Calculated properties

* Ba4O6Pd (R-3c): HSEsol net moment 0.00 μB per atom
* HfTiO4 (P21212): r2SCANh energy of formation -3.55 eV per atom [experiment: HfTiO4 (orthorhombic alpha-PbO2 type, disordered, Pbcn): formation enthalpy -2034 kJ/mol (powder, 298 K, oxide-melt solution calorimetry with tabulated oxide enthalpies)]
* Nb7O21Sr6 (R-3): r2SCAN+rVV10 volume 13.2 Å³ per atom
* AsOSbSr4 (P4/nmm): r²SCAN energy of formation -1.84 eV per atom
* BaZn2O3 (Immm): HSE calculated band gap 3.20 eV
* alpha-iron tetraphosphide: r²SCAN net moment 0.00 μB per atom
* Nb4O5 (P42/nmc): r²SCAN calculated least direct gap 0.39 eV
* EuGe4In2Ir4 (I-42m), temperature: 300, mass of: Eu, mass: 24.0: Boltzmann equation in r2SCAN, with Eu's mass set to 24 (remark: without scattering by electrons or spins) mean lattice thermal conductivity at 300 K by the Boltzmann equation in r2SCAN, with one element's mass changed 4.05 W/(m K), lattice thermal conductivity in its best direction at 300 K by the Boltzmann equation in r2SCAN, with one element's mass changed 4.60 W/(m K), lattice thermal conductivity in its worst direction at 300 K by the Boltzmann equation in r2SCAN, with one element's mass changed 3.78 W/(m K), ratio of the best direction's lattice thermal conductivity to the worst's at 300 K by the Boltzmann equation in r2SCAN, with one element's mass changed 1.22, mean lattice thermal conductivity with one isotope of each element at 300 K by the Boltzmann equation in r2SCAN, with one element's mass changed 4.07 W/(m K), lattice thermal conductivity along a at 300 K by the Boltzmann equation in r2SCAN, with one element's mass changed 3.78 W/(m K)
* Hf2NZn(041) (Cmcm): r²SCAN work function 4.03 eV
* BaGa2Se4(011) (Cccm): r2SCAN+rVV10 ionization potential 6.11 eV
* Ga10O16Zn (R3m): r²SCAN volume 10.4 Å³ per atom
* CuIn3Sb2Te2 (P-4m2), (001) surface: r²SCAN surface energy 0.25 J/m²
* Ce3Pt3Sb4 (I-43d), temperature: 600, carriers: electrons, doping: 19: AMSET, without screening, in r2SCAN with spin-orbit coupling mobility of electrons at 600 K by AMSET 0.0 cm²/(V s), Seebeck coefficient with 10¹⁹ electrons per cm³ at 600 K by AMSET 345 μV/K
* CdCsLuTe3 (Cmcm): r2SCAN+rVV10 calculated band gap 1.81 eV
* La2S2Se (P-3m1): HSEsol net moment 0.00 μB per atom
* GaLaZn (C2/m): r²SCAN energy of formation -0.61 eV per atom